{"formula": "MgZnGa", "sg": "C2/m", "xc": "SG4", "remark": "doubtful: it includes the strain energy of another functional's geometry", "E_f [eV atom⁻¹]": -0.1}
{"formula": "MoInO4(010) surface", "sg": "Cmmm", "case": "slab thickness = 6.8 Å", "xc": "DFT-r2SCAN", "average nearest-neighbor distance ⟨dNN⟩ [Å]": 1.988, "film thickness measured between the outermost atomic centers [Å]": 6.088, "minimum distance between any two atoms [Å]": 1.926}
{"formula": "LaPdAuSn2(100) surface", "sg": "P4/nmm", "case": "slab thickness = 4.6 Å", "xc": "DFT-r2SCAN", "N(E) within ~0.2 eV of EF [states/eV per atom]": 0.699}
{"formula": "Ir3PtGa4", "sg": "P4/mmm", "xc": "DFT-PBEsol", "remark": "without LO-TO splitting", "highest-frequency Γ mode without LO–TO splitting [1/cm]": 251}
{"formula": "B2 RuAl", "sg": "Pm-3m", "case": "As substituting for Ru, 12.5% As doping", "xc": "LDA (VWN)", "remark": "doubtful", "N(E) within ~0.4 eV of EF [states/eV per atom]": 0.570}
{"formula": "CsAlSe2(001) surface", "sg": "C2/c", "case": "slab thickness = 11.1 Å", "xc": "DFT-HSE06", "calculated smallest valence-to-conduction band gap at the same k-point [eV]": 3.505}
{"formula": "ThSe", "case": "film, in (110) orientation,, thickness ≈ 10 Å, Hf substituted for the outermost Th", "xc": "v2-sregTM", "N(E) within ~0.2 eV of EF [states/eV per atom]": 0.756}
{"formula": "SnGe13", "sg": "Imm2", "case": "neutral vacant Ge site (site 2 of 7), simulation box of 28 atoms", "xc": "DFT-PBEsol", "N(E) within ~0.4 eV of EF [states/eV per atom]": 0.186}
{"formula": "YGe2NbO8", "sg": "I-4m2", "case": "Fe substituting for Ge (site 1 of 2), 1 in 6", "xc": "SOGGA", "ΔE_sub [eV]": 2.4}
{"formula": "PbPo", "sg": "Fm-3m", "xc": "DFT-HSE06", "average volume per atom [Å³/atom]": 37, "experiment": "volume = 35.77 Å³/atom (diffraction)"}
{"formula": "AgCuTeO(100) surface", "sg": "P4/nmm", "case": "slab thickness = 3.8 Å", "xc": "DFT (LDA)", "remark": "doubtful", "N(E) within ~0.2 eV of EF [states/eV per atom]": 0.599}
{"formula": "Ba2CuO3", "sg": "Immm", "case": "Pt substituting for Cu, 1 of 5 replaced", "xc": "DFT-PBEsol", "ΔE_sub [eV]": -0.2}
{"formula": "CsVSe2", "sg": "C2/c", "xc": "DFT-HSE06", "max. atomic spin moment ms [μ_B]": 1.921}
{"formula": "Pt3In(100) surface", "sg": "I4/mmm", "case": "slab thickness = 8.1 Å", "xc": "r2SCAN+SOC", "surface energy per unit area [J/m^2]": 1.6}
{"formula": "ScZrTi2P2", "sg": "I4mm", "case": "Cl substituting for P (next to 4 Sc, 4 Ti and 1 Zr), 1 in 10", "xc": "DFT-HSE06", "N(E) within ~0.4 eV of EF [states/eV per atom]": 0.449}
{"formula": "TiMo11", "sg": "Cmmm", "xc": "DFT-HSE06", "remark": "doubtful: it includes the strain energy of another functional's geometry", "E_f [eV atom⁻¹]": -0.1}
{"formula": "CsK2Au3Sb2", "sg": "R-3m", "case": "Ba substituting for Cs, 1 of 4 replaced", "xc": "DFT-r2SCAN", "remark": "doubtful", "ΔE_sub [eV]": -0.1}
{"formula": "TiAu9(010) surface", "sg": "C2/m", "case": "slab thickness = 8.0 Å", "xc": "DFT-HSE06", "work function φ [eV]": 4.9}
{"formula": "CsAuF6(11-20) surface", "sg": "R-3m", "case": "slab thickness = 16.1 Å", "xc": "TM", "VBM depth below vacuum [eV]": 8.7}
{"formula": "TiMoAl4", "sg": "I-4m2", "case": "neutral vacant Al site (next to 8 Al and 4 Mo), supercell size: 48 atoms, reference: pure elements", "xc": "SG4", "remark": "doubtful: it includes the strain energy of another functional's geometry", "formation enthalpy [eV]": 1.6}
{"formula": "Ti5Mo", "sg": "P-1", "case": "neutral vacant Mo site, simulation box of 36 atoms", "xc": "rev-vdW-DF2", "N(E) within ~0.4 eV of EF [states/eV per atom]": 1.381}
{"formula": "ZrTi2Fe2Cu", "sg": "I4mm", "xc": "DFT-r2SCAN", "density ρ [g cm⁻³]": 7.029, "average nearest-neighbor distance ⟨dNN⟩ [Å]": 2.598, "lattice constant a [Å]": 4.261, "length of lattice vector c [Å]": 18.85, "mean bond length at the Zr site for 8-fold coordination [Å]": 2.683, "mean bond length at the Ti site for 8-fold coordination [Å]": 2.632}
{"formula": "CaLa2In9", "sg": "P4/mmm", "case": "neutral vacant In site (site 4 of 4), simulation box of 24 atoms", "xc": "r2SCAN+SOC", "N(E) within ~0.4 eV of EF [states/eV per atom]": 0.499}
{"formula": "tetragonal YC2", "case": "Lu substituting for Y, 1 of 8 replaced", "xc": "DFT-PBEsol", "N(E) within ~0.4 eV of EF [states/eV per atom]": 0.251}